compound, symmetry, system, theory, remark, average volume per atom [Å³ per atom], experiment
Al3CoTi2, "R-3m, #166", at a pressure of 8 GPa, LDA, -, 13.4, -
Sc4As3Se, Pm-3m, -, PET-OMAD-S (machine-learned potential), -, 19.8, -
ordered PbZnSe1.5Te0.5, "R3m, #160", -, r²SCAN, -, 31.5, -
MoZnInF6, P312, -, HSE06, -, 17.7, -
Ge2Nb3SiW3, "P-62m, #189", -, HSE06, -, 15.6, -
AlMgRu, "Pmmm, #47", -, GGA-PBEsol, -, 18.1, -
AgCu2I4, I-4, -, HSE06, -, 33.2, -
Au3CdSc4, "R-3m, #166", at a pressure of 3 GPa, MACE-MPA-0 (machine-learned potential), -, 19.7, -
BMgN2Na, "I-4m2, #119", uniaxial [001] strain of -2.25%, r²SCAN, -, 14.6, -
BaMgNa2O8V2, "P-3, #147", -, r²SCAN, -, 13.3, -
IrAl5, Pmmm, -, HISS, -, 14.9, -
Ag2BaSe4Si, "I-42m, #121", -, SevenNet-0 (machine-learned potential), -, 27.3, -
Al2CaZn, "R-3m, #166", -, r²SCAN, -, 22.0, -
B2PSb, "R3m, #160", -, r²SCAN, -, 14.9, -
BaCrF6, "R-3m, #166", biaxially strained by -0.5% in the (0001) plane, r2SCAN+rVV10, -, 13.5, unstrained BaCrF6 (R-3m): volume 13.83 Å³/atom (diffraction)
ordered Hf0.5Zr0.5GeAs, "P4mm, #99", -, SevenNet-l3i5 (machine-learned potential), -, 18.8, -
baddeleyite-type TiO2, P21/c, -, mBEEF, -, 9.7, volume 8.68 Å³/atom (diffraction)
ordered In0.6Ga0.4P0.4Sb0.6, "C2, #5", -, r²SCAN, -, 28.6, -
Ti (titanium), "Fddd, #70", -, TM, -, 17.1, Ti (P63/mmc): volume 17.66 Å³/atom (diffraction)
S4Sc3, "I4/mmm, #139", biaxially strained by +1.6% in the (100) plane, GGA-PBEsol, -, 19.5, -
Mg2Mn2SiGe, Imma, -, r²SCAN, not the ground state, 17.0, -
Ba3N2OZn, "P4/mmm, #123", -, HSE06, -, 22.0, -
Hf2NbS12V5, "P1, #1", biaxially strained by +3.6% in the (001) plane, GGA-PBEsol, -, 19.8, -
Ge2Sn, "Pnnm, #58", -, HSE12s, -, 23.3, -